Computed values

[DFT-LDA] Cu₂I₄Zn (P-42m): ΘD (elastic) = 178.3 K
[optB86b-vdW] AuBaMg (P4/nmm): ΔEf = -0.58 eV/atom
[HSE] Ca₃Hf₂Sb₆Zr (Cm): volume = 28.5 A^3/atom
[GGA-PBEsol] AlN₄Sc₃ (Pm-3m), -1.5% axial strain in the [001] direction: strain energy = 3.021 meV per atom, longitudinal stress in uniaxial tension (+) or compression (−) = -6.054 GPa
[DD-RSH-CAM] AlB₄N₅ (I-4), under 2 GPa: calculated minimum direct energy gap = 6.935 eV
[r²SCAN] InGaAl2P2Sb2 (P2) (remark: doubtful): CBM effective mass = 0.15 m_0
[r²SCAN] Al₂MgSe₄ (I-42m), ε_biax = +3% in the (001) plane: lowest q = 0 optical phonon frequency ν_opt (minus sign if imaginary) = 96.97 cm-1, mean high-frequency relative permittivity = 4.949, mean long-wavelength refractive index = 2.225, extraordinary minus ordinary refractive index = -0.088
[DFT-LDA] MoNb₇W₄ (I4/mmm), fixed Ta₄Nb₇Mo cell: N(E) within ~0.4 eV of EF = 0.868 states/eV per atom
[GGA-PBEsol] Mo₂NbV (F-43m): ρ(300 K) = 5.6 μΩ cm
[r²SCAN] In2B2P3Sb (R3m): lowest q = 0 optical phonon frequency ν_opt (minus sign if imaginary) = 44.66 cm-1
[r²SCAN] BaKO₆V₂ (Fm-3m), fixed KBaTa₂O₆ cell: N(E) within ~0.2 eV of EF = 0.206 states/eV per atom, spin polarization around the Fermi energy = 97.84 %, largest atomic spin magnetic moment = 0.642 Bohr magnetons
[HSE] IrRu₃Sc₂ (R-3m): N(E) within ~0.4 eV of EF = 0.618 states/eV per atom
[r²SCAN+rVV10] Ba2LaRuO6 (P-1), +1% biaxial strain in the (100) plane (remark: not the ground state): largest atomic spin magnetic moment = 1.817 Bohr magnetons, strain energy = 1.751 meV per atom, mean in-plane normal stress in the tension-positive convention = 1.799 GPa [measured: unstrained Ba2LaRuO6 (P-1): ordered moment = 1.96 μB (powder, for Ru, neutron diffraction)]
[r²SCAN] AlB₂ (P6/mmm), -0.5% axial strain in the [0001] direction: volume = 8.4 A^3/atom
[PET-OMat-S (machine-learned potential)] CoPS (Pmn21): ΔEf = -0.56 eV/atom
[SCAN] CaS₃Sr₂ (P-3m1): ΔEf = -2.46 eV/atom